{"compound": "orthorhombic CsLiAg2Br4", "space_group": "#23", "method": "DFT-r2SCAN", "computed E_gap [eV]": 2.41}
{"compound": "cubic Ba2AlNbO6", "space_group": "#225", "system": "ε = +3% along [111], all other strain components zero", "method": "DFT-HSE06", "computed E_gap [eV]": 4.32}
{"compound": "MgTiZnGa", "space_group": "Pmmm", "method": "DFT-r2SCAN", "computed E_gap [eV]": 0.00}
{"compound": "hexagonal CaHSCl", "space_group": "#186", "method": "DD-r2SCANH", "computed E_gap [eV]": 7.00}
{"compound": "orthorhombic MgTiPd2", "space_group": "#71", "method": "HISS", "computed E_gap [eV]": 0.00}
{"compound": "tetragonal LaYO2H2", "space_group": "#115", "system": "m/n superlattice, m = 1, n = 1", "method": "SG4", "computed E_gap [eV]": 2.93}
{"compound": "rock-salt GaN", "method": "r2SCAN+D4", "computed E_gap [eV]": 1.18, "observed": "GaN (P63mc): band gap 3.34 eV"}
{"compound": "tetragonal LiTlCd2F4Cl2", "space_group": "#107", "system": "at a pressure of 1 GPa", "method": "DFT-HSE06", "computed E_gap [eV]": 3.39}
{"compound": "tetragonal GeSiCSn", "space_group": "#115", "method": "r2SCAN+rVV10", "computed E_gap [eV]": 0.00}
{"compound": "InGa5N6", "space_group": "P3m1", "method": "PBEsol+D3(BJ)", "computed E_gap [eV]": 0.76}
{"compound": "sulvanite Cu3NbTe4", "space_group": "#215", "method": "DFT-HSE06", "computed E_gap [eV]": 1.58}
{"compound": "zinc-blende AlAs", "space_group": "F-43m", "system": "-1% biaxial strain in the (111) plane", "method": "DFT-HSE06", "computed E_gap [eV]": 2.15, "observed": "unstrained AlAs (zinc blende, F-43m): band gap 2.2 eV (300 K)"}
{"compound": "rhombohedral BaB2HfO6", "space_group": "#167", "method": "DFT-HSE06", "computed E_gap [eV]": 6.54}
{"compound": "tetragonal BaLaIr2Ge2", "space_group": "#99", "method": "BEEF-vdW", "computed E_gap [eV]": 0.00}
{"compound": "monoclinic Ca2ZrTiO6", "space_group": "#12", "method": "DFT-HSE06", "computed E_gap [eV]": 4.37}
{"compound": "monoclinic KInSTe", "space_group": "#9", "method": "sX-LDA", "computed E_gap [eV]": 2.15}